Compound, Space group, System, measured, Method, Remark, Result
Cu3SbS4, "P-43m, No. 215", +1.2% uniaxial strain along [111], unstrained Cu3SbS4 (I-42m): volume 19.55 Å³/atom (diffraction), HSE06 hybrid DFT, -, V/N 19.8 Å³ per atom
spinel MgV2O4, -, +1.6% uniaxial strain along [001], -, DFT (PBEsol), not the ground state, lowest ω_opt(Γ) (< 0 if imaginary) -103.5 cm-1